compound	space group	observed	theory	result
YHfSb	P4/nmm	-	r2SCAN+rVV10	volume 24.8 Å³ per atom
CaZn(SeO3)2	P21/c	-	HSE06	calculated band gap 5.31 eV
Li2NiAl3	P4/mmm	-	GGA-PBE	calculated band gap 0.00 eV
Rb2Al2O(BO3)2	P312	-	r²SCAN	formation energy -2.81 eV per atom
BaPtAg3	I4mm	-	anisotropic Eliashberg theory in PBEsol	superconducting temperature by anisotropic Eliashberg theory 0.0 K
La2O(CN2)2	C2/c	-	r2SCAN+rVV10	formation energy -1.52 eV per atom
K2CdO2	Pbcn	volume = 19.20 Å³/atom (diffraction)	r²SCAN	volume 19.1 Å³ per atom
MgHfF6	R-3	-	r2SCAN, of the electrons alone, at long wavelengths	refractive index 1.403; birefringence 0.001